ZrSiO₄ in Cmmm | LDA | V/N: 10.1 Å³ per atom; vs experiment: ZrSiO4 (I41/amd): volume 10.93 Å³/atom (diffraction)
LuTaO₄ in P4̄m2 | PET-MAD-S 1.6 (machine-learned potential) | V/N: 11.0 Å³ per atom; vs experiment: LuTaO4 (P2/c): volume 11.92 Å³/atom (diffraction)
CuAlSe₂ in Amm2, -1% equibiaxial strain in (001) | rev-vdW-DF2 | V/N: 20.1 Å³ per atom; vs experiment: unstrained CuAlSe2 (I-42d): volume 21.54 Å³/atom (diffraction)
Ge₅C₃ in P4̄3m | PBEsol | V/N: 14.4 Å³ per atom
CuAlCl4 in P2/m, -2.4% uniaxial strain along [100] | PBE+D4 | V/N: 20.3 Å³ per atom; vs experiment: unstrained CuAlCl4 (Pna21): volume 25.06 Å³/atom (293 K, diffraction)
Nb2CGe MAX phase in P63/mmc | PBEsol | V/N: 14.1 Å³ per atom
YAlO3 in R-3 | PBEsol | V/N: 11.2 Å³ per atom; vs experiment: YAlO3 (P63/mmc): volume 12.34 Å³/atom (diffraction)
TaWCSi in C2/m, -1.2% equibiaxial strain in (001) | PBEsol | V/N: 12.7 Å³ per atom